DFT results

Fe2TiAl (space group Fm-3m)
functional: r2SCAN
ρ$_{calc}$: 6.39 g/cm^3
E$_{hull}$ (compound itself excluded from the hull): 45 meV atom⁻¹
total density of states (TDOS) at E$_{F}$: 0.78 per eV per atom

orthorhombic GaFe$_{3}$La$_{2}$Ba$_{4}$O$_{12}$F$_{2}$ (space group Pmma)
functional: r2SCAN+U
G: 59 GPa
Young's modulus E: 151 GPa

zeta-V$_{2}$O$_{5}$ (space group C2/m)
functional: r2SCAN+rVV10
ρ$_{calc}$: 3.54 g/cm^3
E$_{hull}$ (compound itself excluded from the hull): 32 meV atom⁻¹
cohesive energy E$_{c}$: 5.92 eV atom⁻¹
lab value: V2O5 (Pmmn): cohesive energy 5.6292 eV per atom (0 K); V2O5 (orthorhombic, Pmmn): density 3.35 g/cm³

Hf3TaWSi3N (space group P-31m), (10-10) surface
functional: r2SCAN
workfunction: 4.74 eV

Mg2Al2S5 (space group P-3m1), Fe on Al's site
functional: r2SCAN+rVV10, against HSE06's band edges
E$_{A}$ − E$_{V}$: 1.13 eV
deepest defect level measured from the nearest band edge: 1.13 eV

monoclinic GaZn$_{2}$PN$_{4}$ (space group Pc)
functional: r2SCAN
atomic volume: 10.6 Å^3/atom

Co2GeSe (space group Pmn21)
functional: r2SCAN+rVV10
maximum magnetic moment on an individual atom: 1.08 Bohr magnetons
magnetization: 0.00 T
abs((N_↑ − N_↓)/(N_↑ + N_↓)) at E$_{F}$: 0.00 %
E(lowest non-FM order) − E(FM): -40 meV per magnetic atom

cubic Ni$_{16}$Ho$_{6}$Si$_{7}$ (space group Fm-3m)
functional: r2SCAN
ΔE$_{f}$: -0.70 eV atom⁻¹

monoclinic Ni$_{4}$CuSr$_{6}$O$_{15}$ (space group C2)
functional: HSE06
theoretical band-gap energy: 2.19 eV

Ca3WO6 (space group R-3)
functional: HSE06
theoretical band-gap energy: 4.90 eV
lab value: Ca3WO6 (P21/c): band gap 3.6 eV (powder, diffuse reflectance)

CsRh3O6 (space group C2/m)
functional: r2SCAN
remark: the magnetic order is undecided
total magnetic moment per atom: 0.00 μB per atom

cubic Mo$_{2}$Ga$_{3}$La$_{3}$O$_{12}$ (space group Ia-3d)
functional: HSE06
atomic volume: 13.3 Å^3/atom

cubic Be$_{2}$CuIr(100) slab (space group Fm-3m)
functional: r2SCAN
workfunction: 4.55 eV

orthorhombic AgSbS$_{2}$ (space group Pnma), Pd substituting for Ag
functional: the study of a defect (r2SCAN+rVV10, along one configuration coordinate)
room-temperature spectral width of the acceptor emission: 0.28 eV
Huang-Rhys factor of the defect: 10.6

BeSe (space group C2/m)
functional: r2SCANh
ΔE$_{f}$: -0.46 eV atom⁻¹

orthorhombic LiCs$_{2}$PO$_{4}$ (space group Pnma)
functional: HSE06
theoretical minimum direct band gap: 6.04 eV

Cu2NiAl (space group P4mm)
functional: r2SCAN
ρ$_{calc}$: 7.59 g/cm^3
E$_{hull}$ (compound itself excluded from the hull): 57 meV atom⁻¹
cohesive energy E$_{c}$: 4.29 eV atom⁻¹
total density of states (TDOS) at E$_{F}$: 0.35 per eV per atom

CsHf9N12 (space group P31m)
functional: a learned potential, on a structure that the potential relaxed and DFT didn't
MLIP-relaxed volume (no DFT relaxation): 15.82 Å^3/atom
MLFF formation energy E$_{form}$ of the MLFF-optimised structure without DFT re-optimisation: -1.637 eV atom⁻¹
ΔE$_{MLIP}$ vs. competing phases (MLIP-relaxed, not DFT-relaxed): 70 meV atom⁻¹

monoclinic CdLiNaGeS$_{4}$ (space group Pc)
functional: HSE06+D3
total magnetic moment per atom: 0.00 μB per atom

NaNbN2 (space group Pna21)
functional: r2SCAN
ΔE$_{f}$: -1.00 eV atom⁻¹

wurtzite MgTe (space group P63mc), Li on Mg's site
functional: the study of a defect (r2SCAN, against HSE06's band edges, with one trapped carrier's self-interaction removed)
ΔH$_{f}$ of the defect at E$_{F}$ = E$_{VBM}$ + E$_{g}$/2 in its most favorable growth limit: 0.06 eV

hexagonal NaSiO$_{4}$H$_{3}$ (space group P6$_{3}$)
functional: HSE06
theoretical minimum direct band gap: 7.16 eV

hexagonal BiCdMg$_{6}$(0001) slab (space group P-6m2)
functional: RPBE
chlorine adsorption energy calculated with the RPBE functional: -0.74 eV
ΔE$_{ads}$(OH) at the RPBE level: -1.10 eV
energy of adsorption of Cl minus that of OH using the Hammer–Hansen–Nørskov revised PBE (RPBE) functional: 0.37 eV

SnTi$_{3}$C$_{2}$ MAX phase(10-10) slab (space group P6$_{3}$/mmc)
functional: r2SCAN
workfunction: 3.90 eV

Cu2HgTeI2 (space group Cmc21)
functional: r2SCAN+rVV10
ρ$_{calc}$: 6.65 g/cm^3
E$_{hull}$ (compound itself excluded from the hull): 34 meV atom⁻¹
cohesive energy E$_{c}$: 2.58 eV atom⁻¹

tetragonal Ga$_{2}$S$_{3}$ (space group I-42d)
functional: r2SCAN
ionisation energy of a hydrogen-like donor: 41.7 meV
donor Bohr radius: 17.9 Å
static dielectric constant for point-charge screening: 9.6

hexagonal Pt$_{4}$Re$_{3}$ (space group P6$_{3}$/m)
functional: r2SCAN
atomic volume: 14.9 Å^3/atom

monoclinic La$_{23}$RuO$_{48}$(010) slab (space group Pm)
functional: r2SCAN
ionization energy: 4.01 eV

tetragonal AlMoSi (space group I4mm)
functional: r2SCAN
atomic volume: 14.3 Å^3/atom

tetragonal Co$_{2}$ZrHfLi$_{2}$Si$_{2}$ (space group P-4m2)
functional: r2SCAN
bulk modulus: 154 GPa

trigonal Zr$_{9}$In$_{2}$N$_{8}$ (space group P-3m1)
functional: r2SCAN
ΔE$_{f}$: -1.67 eV atom⁻¹

Ge11Si5O32 (space group Cmmm)
functional: r2SCAN
atomic volume: 8.8 Å^3/atom